DFT results

formula & space group & system & measured & functional & remark & result \\
\hline
ScCrO4 & I4_1/amd, No. 141 & - & - & OFR2 & doubtful: it includes the strain energy of another functional's geometry & formation energy per atom -2.55 eV/atom \\
BaH4O2Br2 & C2/c & (001) surface, 15.2 Å film & - & DFT-PBEsol & - & ionization potential (IP) 6.56 eV \\
FrLuS2 & R-3m, No. 166 & (11-20) surface, 9.9 Å thin film & - & DFT-HSE06 & - & average distance from each atom to its closest neighbor 2.849 Å; z_max − z_min of the slab's atomic positions 9.389 Å; shortest interatomic contact 2.540 Å \\
BaMn3As3 & P63/m & - & - & DFT-HSE06 & - & theoretical band gap Eg 0.00 eV \\
NpRh3 & R-3m, No. 166 & - & - & DFT-PBEsol & - & a 5.601 Å; cell length c 6.849 Å; ρ_calc 14.61 g/cm³; average distance from each atom to its closest neighbor 2.797 Å; average distance between Np and its 12 nearest neighbours 2.799 Å \\
Ta4NiP & P4/mcc, No. 124 & - & - & DFT-HSE06 & - & average DOS within approximately ±0.4 eV of the Fermi level 0.501 states/eV per atom \\
cubic InN & - & Na on the In site, 1 in every 16 substituted & - & r2SCAN+D4 & - & theoretical occupied-unoccupied gap 0.000 eV \\
Pt10ZnHgAl4 & Immm, No. 71 & - & - & DFT-r2SCAN & - & average distance between Hg and its 12 nearest neighbours 2.836 Å \\
EuAuAs & P6_3/mmc, No. 194 & - & saturation moment per atom 2.253 μB (in a saturating field, along c, 2 K, vibrating sample magnetometry) & DFT-r2SCAN & - & magnetic moment per atom 2.33 μB/atom \\
TaTi2C3 & P-3m1, No. 164 & P on the C site (next to 3 Ta and 3 Ti), 1 in every 12 substituted & - & vdW-DF & - & average DOS within approximately ±0.4 eV of the Fermi level 0.268 states/eV per atom \\
TiNiGe2 & P4/nmm & (101) surface, 10.1 Å film & - & DFT-HSE06 & - & electron work function 4.71 eV \\
L12 Ag3In & - & (111) surface, 9.6 Å thin film & - & sX-LDA & doubtful: the k-mesh, or the interpolation on it, may be too coarse & average DOS within approximately ±0.2 eV of the Fermi level 0.398 states/eV per atom \\
Ag3MnF7 & Cm, No. 8 & (010) surface, 10.6 Å thin film & - & HSE03 & - & magnetic moment per atom 0.27 μB/atom \\
Sc2IrCo & Fm-3m, No. 225 & (110) surface, 4.4 Å thin film & - & DFT-HSE06 & - & theoretical band gap Eg 0.00 eV \\
Y3Rh4In7 & P-1 & neutral In interstitial, 28-atom cell & - & DFT-r2SCAN & - & average DOS within approximately ±0.4 eV of the Fermi level 0.475 states/eV per atom \\
La2Pt3AuSi4 & P-4m2, No. 115 & neutral La self-interstitial, 30-atom cell, chemical potentials of the pure elements & - & r2SCAN+rVV10 & - & defect formation enthalpy ΔHf 4.83 eV \\